DFT results

CaBi2O4 (space group Fd-3m)
functional: BLYP
computed min. direct gap: 1.922 eV

Sb2AsPO8, sheet
functional: r2SCAN+D4
remark: doubtful
electron affinity: 2.65 eV

2H-silver gallium oxide (space group P63/mmc)
functional: PBE+D4
computed E_gap: 0.60 eV
expt.: AgGaO2 (3-layer polytype, R-3m): band gap = 2.5 eV (powder, diffuse reflectance)

tetragonal potassium tetrafluoroaluminate (KAlF4) (space group I-4m2)
functional: HSE06+D3(BJ)-ATM
computed min. direct gap: 8.610 eV

monoclinic LiNiZr2F11 (space group C2/m)
functional: PBE+U
lattice parameter a: 8.915 angstrom
cell parameter along the b axis: 6.639 angstrom
length of lattice vector c: 7.860 angstrom
angle β between the conventional lattice vectors a and c: 117.1 deg

PbBi2Te4, sheet
functional: PW91
electron affinity: 4.49 eV

orthorhombic Ca2ZrTiO6 (space group Amm2)
functional: MACE-MPA-0+D3(BJ) (machine-learned potential)
cell volume per atom: 13.6 Å^3/atom

trigonal YGaAl2N4 (space group P3m1)
functional: HSE03
computed min. direct gap: 3.222 eV

cubic tetracalcium trialuminate (Ca4Al6O13) (space group I-43m), -3% biaxial strain in the (001) plane, other dimensions held
functional: PET-MAD-S 1.6 (machine-learned potential)
total energy per atom referenced to zero strain: 19.45 meV atom⁻¹
average in-plane stress (σxx + σyy)/2 (tensile > 0): -7.443 GPa

rhombohedral ordered HgS0.6Se0.4 (space group R3m)
functional: DFT (PBEsol)
cell volume per atom: 26.9 Å^3/atom

Mn3Fe5 (space group Im-3m)
functional: MEAM (force field)
B0: 160 GPa

trigonal Au9Ag2CuIn3 (space group P3m1)
functional: DFT (PBEsol)
computed E_gap: 0.00 eV

orthorhombic Cs4InVP4 (space group I222), +6.75% shear strain between [010] and [100]
functional: DFT (PBE)
total energy per atom referenced to zero strain: 7.305 meV atom⁻¹
stress in shear: 0.961 GPa

tetragonal ThCu2Ge2 (space group P4/nmm)
functional: DFT (PBEsol)
elastic stiffness c33: 165.4 GPa
elastic stiffness c44: 74.82 GPa
νH: 0.316
longitudinal wave velocity of the polycrystalline aggregate: 4.533 km s⁻¹
transverse elastic wave velocity in the polycrystal: 2.353 km s⁻¹
θD from elastic constants: 304.1 K

tetragonal FePd3Ni3Al (space group P-4m2)
functional: DFT (PBE)
electronic DOS in a window of about ±0.2 eV centered on the Fermi energy: 0.733 states/eV per atom
spin polarization ratio near the Fermi energy: -42.94 %
maximum spin magnetic moment on a single atom: 3.150 μB

monoclinic InCu7O4 (space group C2/m)
functional: optB88-vdW
heat of formation: -0.52 eV/atom

monoclinic ordered Sc0.75Ga0.25N (space group C2/c)
functional: DFT (PBEsol)
heat of formation: -1.55 eV/atom

rhombohedral NaKClI (space group R3m), at 2 GPa
functional: DFT (PBE)
remark: without LO-TO splitting
highest optical phonon frequency at Γ: 179 cm⁻¹

high tridymite (silica)
functional: LAK
CBM effective mass: 0.61 m₀
expt.: SiO2 (amorphous): electron mass = 0.5 m_e (film, tunnelling effective mass, thermally grown thin oxide, Fowler-Nordheim tunnelling)

forsterite (magnesium orthosilicate), +0.8% uniaxial strain along [100]
functional: DFT (PBEsol)
computed E_gap: 4.70 eV
expt.: unstrained Mg2SiO4 (forsterite, olivine, Pnma): band gap = 8.8 eV (approximate)

PdNi (space group R-3m), +1.5% biaxial strain in the (0001) plane
functional: DFT (PBE)
strain component in the direction normal to (0001): -1.069 %

ordered W0.5Mo0.5Se2, two-dimensional (2D) nanosheet
functional: DFT (PBE)
CBM effective mass: 0.51 m₀

GeBiSbS4, sheet
functional: DFT-LDA
remark: doubtful: the gap is so narrow that the bands may be crossed or inverted
computed min. direct gap: 0.457 eV

TiNb4C2N3 (space group R-3m)
functional: PET-MAD-S 1.6 (machine-learned potential)
lowest zone-centre optic mode frequency (negative when imaginary): 90.32 cm⁻¹

In2Ga3P2As3 (space group Cm)
functional: MACE-MPA-0 (machine-learned potential)
heat of formation: -0.31 eV/atom

wurtzite gallium antimonide
functional: DFT (PBEsol)
lattice parameter a: 4.307 angstrom
length of lattice vector c: 7.101 angstrom
density: 5.575 g/cm3
average nearest-neighbor distance: 2.643 angstrom
expt.: GaSb (F-43m): density = 5.6137 g/cm³ (single crystal, 298 K)

tetragonal In2Fe2CSe (space group P4mm), +1.6% biaxial strain in the (001) plane
functional: DFT-LDA
electronic DOS in a window of about ±0.2 eV centered on the Fermi energy: 0.546 states/eV per atom

orthorhombic Ru2AsTe (space group Pmm2)
functional: DFT-LDA
heat of formation: 0.09 eV/atom

CrReS6 (space group P4/m), at 5 GPa
functional: DFT (PBE)
electronic DOS in a window of about ±0.2 eV centered on the Fermi energy: 0.432 states/eV per atom

orthorhombic BaPbSn2O6 (space group Amm2)
functional: HSE06@PBE
computed min. direct gap: 2.933 eV

1T-vanadium ditelluride
functional: PBE+D3(BJ)
lattice parameter a: 3.575 angstrom
length of lattice vector c: 6.350 angstrom
density: 7.233 g/cm3
average nearest-neighbor distance: 2.676 angstrom
expt.: a = 3.689, c = 6.405 Å (CdI2 type)

orthorhombic SrCaRu2O6 (space group Amm2)
functional: DFT (PBEsol)
remark: doubtful: the k-mesh, or the interpolation on it, may be too coarse
total magnetic moment per atom: 0.01 μ_B/atom